| Formula | Symmetry | Case | measured | Method | Cell volume per atom [A^3/atom] |
|---|---|---|---|---|---|
| Cu2PbGeS4 | I-4 | -2.4% biaxial strain in the (001) plane | - | PET-MAD-S 1.6 (machine-learned potential) | 21 |
| CsCl-type GdCd | Pm-3m | - | - | LAK | 28 |
| SnSi3Ge4 | Amm2 | - | - | SevenNet-0 (machine-learned potential) | 23 |
| trigonal Pt2Ni3Ge2Si3 | P3m1 | at 3 gigapascals | - | r2SCAN | 15 |
| monoclinic aluminum orthotantalate | C2/m | ε_biax = -1.2% in the (001) plane | unstrained AlTaO4 (C2/m): volume 11.73 Å³/atom (diffraction) | PBE | 12 |
| trigonal CdZnS2 | P3m1 | - | - | PBEsol | 22 |
| ZrTiO4 | P-4m2 | - | - | r2SCAN | 11 |
| tetragonal Tl2LiBiCl6 | P4/mmm | - | - | PET-OMat-S (machine-learned potential) | 31 |
| rhombohedral HfZr4O10 | R-3m | at 3 gigapascals | - | SevenNet-l3i5 (machine-learned potential) | 11 |
| tetragonal Cd2SeTe | P-4m2 | - | - | Stillinger-Weber (force field) | 31 |
| tetragonal Si5C2Ge3 | I-4m2 | ε_biax = +1% in the (001) plane | - | PET-OMAD-S (machine-learned potential) | 16 |
| cubic AuIn2 | Fm-3m | - | volume 22.91 Å³/atom (diffraction) | LDA | 23 |